With DFT-r2SCAN, we obtain for Lu2FeIr3 (space group No. 194) a largest atomic moment of 3.06 μB, a magnetisation of 0.00 T, a size of the spin polarisation at Fermi level of 0.0 % and a lead of parallel spins over the best other order of -54 meV per magnetic atom.
Calculations on RbAuSeS (space group No. 26) with r2SCAN+rVV10 yield a shear modulus of 15 GPa and a Young's modulus of 38 GPa.
Calculations on RhTe6Br3 (space group R-3c) (no spin) with DFT-PBE yield a density of 4.62 g/cm³ and a cohesive energy of 2.76 eV/atom.
Calculations on KB5C (space group No. 99) with DFT-PBE yield a volume of 10.1 Å³/atom.
Calculations on LiNb3N4 (space group Pnnm) with DFT-r2SCAN yield a volume of 10.2 Å³/atom.
With DFT-r2SCAN, we obtain for Li2CN2 (space group No. 139) a net magnetic moment of 0.00 μB/atom.
With DFT-PBE, we obtain for VO2 (space group No. 14) a largest atomic moment of 0.83 μB, a magnetisation of 0.42 T, a size of the spin polarisation at Fermi level of 100 % and a lead of parallel spins over the best other order of 22 meV per magnetic atom.
With DFT-PBE, we obtain for ZrCoP (space group No. 62) a net magnetic moment of 0.00 μB/atom.
Calculations on Cu2HgO4 (space group No. 88) with DFT-PBE yield a calculated least direct gap of 0.35 eV.
With r2SCAN+U+rVV10, we obtain for Li2MnBr4 (space group No. 141) a largest atomic moment of 4.54 μB, a magnetisation of 0.00 T and a lead of parallel spins over the best other order of -7 meV per magnetic atom.
Calculations on Rb4FeSbCl12 (space group P4/mmm) with r2SCAN+U+rVV10 yield a volume of 27.3 Å³/atom.
Calculations on Rb2ZnF4 (space group No. 55) with r2SCAN+rVV10 yield a net magnetic moment of 0.00 μB/atom.
With PBEsol+DMFT at 600 K, we obtain for FeAu(CN)3 (space group P21/m) (double counting: following, kelvin: 600) a magnetic ions' share of the states at the poorer edge of the gap by DMFT, taken as 0 if there is no gap or a wide band sets it of 19 %.
Calculations on Ba3O(CO4) (space group No. 12) with DFT-r2SCAN yield a net magnetic moment of 0.00 μB/atom.
Calculations on KMnCl3 (space group Pm-3m) with r2SCAN+U+rVV10 yield a largest atomic moment of 4.43 μB, a magnetisation of 0.00 T and a lead of parallel spins over the best other order of -49 meV per magnetic atom. When KMnCl3 (α, Pnma) is measured, the ordered moment is 4.6 μB (for Mn).
Calculations on Cs2RbI3 (space group No. 71) with HSEsol yield a calculated band gap of 4.83 eV.
With HSEsol, we obtain for Tl2PbBr6 (space group Fm-3m) a calculated band gap of 0.93 eV.
With r2SCAN+U, we obtain for huntite-type LaFe3(BO3)4 a volume of 10.3 Å³/atom. Measurements on it find a volume of 10.09 Å³/atom (diffraction).
Calculations on Cd2ZrF8 (space group No. 121) with r2SCAN0 yield a volume of 13.2 Å³/atom.
With HSE06+D3, we obtain for Pd3IBr5 (space group No. 1) a volume of 26.9 Å³/atom.
With G₀W₀@r2SCAN, before the exciton, we obtain for alpha-B2O3 (space group No. 152) a calculated band gap by G0W0, before the exciton of 10.29 eV.
With r2SCAN+U, we obtain for Sr3MnSnO7 (space group No. 107) a formation energy of -2.62 eV/atom.
With DFT-r2SCAN, we obtain for CsFe(CO3)2 (space group No. 148) a density of 3.65 g/cm³ and a cohesive energy of 5.42 eV/atom.
With DFT-PBE, we obtain for OsIr (space group No. 51) a bulk modulus of 376 GPa.
With DFT-r2SCAN, we obtain for U2BC (space group P21/m) a formation energy of -0.20 eV/atom.
With DFT-r2SCAN, we obtain for Nd2CrN2S (space group No. 59) a density of 6.60 g/cm³, an energy above competing phases of 65 meV/atom and a states at Fermi level of 0.18 per eV per atom.
With DFT-r2SCAN, we obtain for FeSe2 (space group Pa-3) a net magnetic moment of 0.00 μB/atom.
With r2SCAN+U, we obtain for MgV3O4 (space group No. 47) a calculated band gap of 2.09 eV.
Calculations on Lu2Au2Sn (space group P42/mnm) with DFT-r2SCAN yield a volume of 22.0 Å³/atom.
Calculations on Ca2Lu3Bi3 (space group No. 193) with DFT-r2SCAN yield a density of 8.98 g/cm³, an energy above competing phases of 103 meV/atom, a cohesive energy of 3.72 eV/atom and a states at Fermi level of 0.58 per eV per atom.
With DFT-r2SCAN, we obtain for MnFe2P2 (space group No. 139) a formation energy of -0.35 eV/atom.
With r2SCAN+U, we obtain for RbFeTiO4 (space group No. 150) a largest atomic moment of 3.66 μB, a magnetisation of 0.00 T and a lead of parallel spins over the best other order of -284.1 meV per magnetic atom.